Computed values

formula & symmetry & system & theory & mean atomic volume [Å^3/atom] & lab value \\
\hline
ZrCu$_{4}$Se$_{4}$ & R3m & - & hybrid DFT (HSE06) & 21.8 & - \\
W$_{2}$ZrO$_{8}$ & C2/m & - & DFT (r2SCAN) & 15.8 & W2ZrO8 (P213): volume 17.44 Å³/atom (diffraction) \\
AcCd2Ga2 & I4/mmm & - & DFT (r2SCAN) & 23.6 & - \\
TiMn$_{3}$O$_{8}$ & P$\bar{1}$ & - & r2SCAN+U & 10.1 & - \\
Ga$_{2}$YLaO$_{6}$ & Pmc2$_{1}$ & - & hybrid DFT (HSE06) & 11.4 & - \\
AlPd$_{4}$Li$_{3}$ & Im$\bar{3}$m & - & DFT-PBEsol & 12.9 & - \\
Pd$_{3}$Rb$_{2}$Te$_{4}$ & Fmmm & - & hybrid DFT (HSE06) & 32.8 & - \\
2H-NbSe$_{2}$ & - & spin polarisation off & r2SCAN+D4 & 22.3 & NbSe2 (P63/mmc): volume 21.44 Å³/atom (diffraction) \\